Calculated properties

1. TiVB4 (Immm): r2SCAN+SOC average volume per atom 8.1 Å3/atom
2. tetragonal Mn2Bi intermetallic (P4/nmm, #129): PET-OMat-S (machine-learned potential) (remark: not the ground state) min. optical phonon freq. at Γ (imag. as negative) 57.50 cm⁻¹
3. cubic barium aluminum niobate (Ba2AlNbO6) (Fm-3m, #225), under 6 GPa: LDA average volume per atom 11.9 Å3/atom
4. rhombohedral lanthanum gold silicide LaAuSi2 (R-3m, #166): PBEsol D(E) averaged from about 0.2 eV below to about 0.2 eV above EF 0.204 states/eV per atom, mean Fermi speed 4.735 10⁵ m/s, Voigt–Reuss–Hill shear modulus 43.71 GPa, E_Hill 114.8 GPa, elastic constant C11 182.4 GPa, elastic constant C12 74.93 GPa
5. cubic CaLaCdCu intermetallic (F-43m, #216): LDA average volume per atom 24.1 Å3/atom
6. Mo2N (R-3m), at 8 GPa: SCAN+rVV10 average volume per atom 11.6 Å3/atom; vs expt.: Mo2N (I41/amd) at ambient pressure: volume 11.76 Å³/atom (diffraction)
7. LiAg2Al3O6 (C2/m): PBEsol transverse acoustic velocity vT in polycrystalline form 3.255 km s⁻¹, Debye temperature ΘD from the average sound velocity 494.9 K
8. rhombohedral lanthanum gallate (R-3c, #167), biaxial ε∥ = +3.6%, (0001) plane: WC E(ε) − E(0) 33.18 meV per atom, average in-plane stress (σxx + σyy)/2 (tensile > 0) 11.86 GPa
9. MgZrAg (P4/nmm): LDA formation energy from the elements -0.16 eV/atom
10. MgInGa4S8 (F-43m), -2% uniaxial strain along [111]: CHGNet 0.3.0 (machine-learned potential) (remark: without LO-TO splitting) highest phonon wavenumber at q = 0 (without LO–TO splitting) 315 cm⁻¹
11. VCu2 (Immm): HSE06 D(E) averaged from about 0.2 eV below to about 0.2 eV above EF 0.256 states/eV per atom, mean Fermi speed 4.613 10⁵ m/s, Voigt–Reuss–Hill shear modulus 48.70 GPa, E_Hill 133.4 GPa, Hill-averaged Poisson ratio 0.369, aggregate compressional wave velocity VP 5.377 km s⁻¹
12. trigonal rhodium zinc antimonide Rh3Zn2Sb (P-3m1, #164), [11-20] axis strained uniaxially by +1%: PBEsol D(E) averaged from about 0.2 eV below to about 0.2 eV above EF 0.551 states/eV per atom, E(ε) − E(0) 0.720 meV per atom, uniaxial stress (+ tensile, − compressive) 1.566 GPa